First-principles data

Compound, Symmetry, Case, experiment, Functional, Remark, Result
hexagonal Mg3Hf3Zr, P63/m, -, -, PBEsol, without LO-TO splitting, top zone-centre optical mode 280 cm-1
rhombohedral ordered Cd0.25Zn0.75Se, R3m, "Zn_Cd[0] defect, 32-atom supercell", "Cd0.25Zn0.75Se (alloy, F-43m): band gap = 2.46 eV (film, 15 K, photoluminescence)", HSE06, -, computed largest eigenvalue gap in the neighborhood of the Fermi level 1.994 eV; computed ε(lowest unoccupied) − ε(highest occupied) 1.994 eV
In3AlAs4, Cm, "Fe substituting for Al (site 2 of 2), 1 in 6", -, PET-OMat-S (machine-learned potential), -, substitution energy E_sub 2.08 eV
orthorhombic Ca3Pt3Ni2PdGe6, F222, -, -, PBEsol, -, incompressibility 103 GPa
hexagonal Ti6CuTe2, P-62m, "(10-10)-oriented surface, t_film = 12.2 Å", -, LDA, -, work function φ 3.72 eV
Ba5ZnIn2, -, "slab cut parallel to the (010) plane, approximately 7 Å thick, indexed in the ordered unit cell, with Sr on the outermost Ba sites", -, HSE06, -, DOS near EF (about ±0.2 eV) 0.597 states/eV per atom
BaCa3Zn2N2Sb2, Pm, -, -, SCAN, doubtful: it includes the strain energy of another functional's geometry, Ca2ZnNSb–Ba2ZnNSb mixing energy (P21/m endmembers as reference) 12.48 meV/atom
orthorhombic Mo2Ir5Pt, Amm2, "V_Mo[0] defect (site 1 of 2), 32-atom cell, μi = μi(pure element)", -, PBEsol, -, formation enthalpy 2.21 eV
CrIrNi, -, "slab cut parallel to the (010) plane, ~8 Å thick, indexed on the ordered crystal's axes", -, HISS, -, computed band gap Eg 0.00 eV
AgCo2NiF8, -, "slab cut parallel to the (010) plane, approximately 10 Å thick, indexed in the ordered unit cell, with H on the outermost F sites", -, PBEsol, -, magnetization M 0.56 μB per atom
rhombohedral BiGaO3, R-3, "N_O defect, 1 out of 24", -, PBEsol, doubtful: it relaxed to a cell whose proportions differ from the given one's by over 8%, substitution energy E_sub 4.70 eV
chalcopyrite magnesium silicon arsenide, I-42d, "Sn_As defect, x_Sn = 5%", undoped MgSiAs2 (I-42d): band gap = 1.83 eV, r2SCAN, doubtful, computed largest eigenvalue gap in the neighborhood of the Fermi level 0.513 eV
Pt5Ni, Cmmm, "(010) surface, 17.4 Å film", -, PBEsol, -, mean NN distance 2.671 angstrom; slab thickness between the outermost nuclei 15.23 angstrom; shortest interatomic distance 2.644 angstrom
monoclinic ordered AgTe0.5S1.5, Cc, "Mn_Ag defect (site 1 of 2), 1 out of 12", -, r2SCAN, -, "length of lattice vector a 6.851 angstrom; unit-cell parameter b 11.55 angstrom; unit-cell parameter c 7.942 angstrom; doped-site bond distance d_avg, averaged over the 4 nearest neighbours 2.439 angstrom; ΔV_atom/V_atom -1.236 %"
M-yttrium tantalate, C2/c, "Cu_Ta defect, x_Cu = 25%", undoped YTaO4 (C2/c): band gap = 5.0 eV (transmittance), HSE12s, doubtful, computed largest eigenvalue gap in the neighborhood of the Fermi level 2.593 eV
monoclinic Bi2Sb2SeTe5, C2/m, "Pb_Bi defect, 1 out of 6", -, HSE06+D3(BJ), doubtful: it includes the strain energy of another functional's geometry, substitution energy E_sub 0.18 eV
rhombohedral Y4Ag3Ga, R-3m, -, -, PBEsol, -, DOS near EF (about ±0.4 eV) 0.853 states/eV per atom
tetragonal Ti2Ta2NbRu5, P4/mmm, -, -, PBEsol, -, atomic volume 15.0 Å3/atom
rhombohedral Ta2PtAl3, R-3m, "Pt_Al[0] defect, 24-atom cell, μi = μi(pure element)", -, rev-vdW-DF2, doubtful: it includes the strain energy of another functional's geometry, formation enthalpy -0.11 eV
tetragonal Mg3SnSe4, I-42m, "(100)-oriented surface, t_film = 15.4 Å", -, HSE06, -, computed band gap Eg 0.31 eV
cubic TiTaNbIr, F-43m, "Nb_Ta[0] defect, 32-atom supercell", -, r2SCAN-L, -, DOS near EF (about ±0.4 eV) 0.818 states/eV per atom
monoclinic TiMo2S5Se, Cm, "2D sheet, 1-layer slab", -, EV93, doubtful, electron affinity (EA) 5.36 eV
ZrNi5B2, Immm, -, -, r2SCAN, -, DOS near EF (about ±0.2 eV) 0.411 states/eV per atom
tetragonal Ta4Nb4Co, I4/mmm, -, -, r2SCAN, -, atomic volume 17.2 Å3/atom